Computed values

- TlReO₄ in Cmc2₁, no spin: r²SCAN calculated smallest valence-to-conduction band separation at the same k-point 3.76 eV
- RuPb₂H₆ in Fm3̄m: r2SCAN+rVV10 magnetization M 0.00 μB/atom
- TaNbSe₂Cl₂ in P3m1: HSE06 calculated smallest valence-to-conduction band separation at the same k-point 1.56 eV
- KTaN2 in R-3m: HSE06 calculated band gap 2.06 eV; vs lab value: KTaN2 (Pbca): band gap 2.5 eV (powder, diffuse reflectance)
- As3O3Br3 in P31m: r2SCAN+D4 ΔE_f -0.86 eV/atom
- LiMg₂Ga₂ in P4/m: PBEsol cell volume per atom 17.9 A^3/atom
- IrSi2As3 in P21/m: r²SCAN bulk elastic modulus 114 GPa
- LaGa₂Al₂ in I4/mmm, wavelength: 633, thickness: 10: r2SCAN, from the optical spectrum ω_p,intra 5.24 eV
- TaI3F6 in P1: r2SCAN+D4 cell volume per atom 24.9 A^3/atom
- NaLuO₂ in R3̄m: r²SCAN ΔE_f -3.06 eV/atom
- Sc₃AgN in Pm3̄m: r²SCAN cell volume per atom 17.3 A^3/atom
- CsLaS₂ in R3̄m: r2SCAN, of the electrons alone, at long wavelengths birefringence magnitude 0.165, refractive index 2.108
- Li2Br3O2(ClO2) in P1: derived from perturbation theory for the dielectric response (r2SCAN) difference between the in-plane principal refractive indices 0.421
- KTeO2F in P21/m: r²SCAN cell volume per atom 20.2 A^3/atom
- Li₂CaTeI₂ in R3m: r2SCAN+rVV10 with independent particles and HSE06's gap, at 589 nm optical birefringence at λ = 589 nm (provided ħω is below the direct bandgap) 0.038, refractive index n at 589 nm (below the direct band gap) 2.10
- Be₂ZnP₂ in P3̄m1: r²SCAN room-temperature resistivity 71.9 uOhm cm
- Ca₆Ge₂Se₃S₅ in R3m: a calculation of effective masses (r2SCAN on HSE06's structure, without spin-orbit coupling) m_h* along the lightest direction 0.19 m_e, largest principal effective mass of holes 0.26 m_e, energy separation between the highest and second-highest valence bands at the VBM k-point 1.49 eV, closest approach in energy of the next band to the lowest conduction band in the vicinity of the CBM 0.37 eV, minimum splitting between the top two valence bands near the VBM 1.37 eV, maximum electron or hole effective mass over all directions (r2SCAN) 0.31 m_e
- Zn(N3)2 in I-42d: r²SCAN magnetization M 0.00 μB/atom
- LiBaSb in P6₃/mmc: r2SCAN+rVV10, averaged at 300 K average effective mass of holes 0.428 m_e
- LaOs4Sb12 in Im-3: r²SCAN magnetization M 0.00 μB/atom
- Na₂Al₂Sb₂O₇ in P3̄m1: r2SCAN+rVV10 calculated density 3.76 g cm⁻³, energy above the convex hull of competing phases 46 meV atom⁻¹, atomisation energy per atom 4.99 eV/atom
- Na5CaO2 in R-3m: r²SCAN ΔE_f -1.21 eV/atom
- Hf₂In₅C in R3̄m: r2SCAN+rVV10 largest plasma energy ħω_p along any direction 5.96 eV, difference between the maximum and minimum plasma frequencies 3.37 eV
- Li₂HgI₄ in I4̄: HSE06 magnetization M 0.00 μB/atom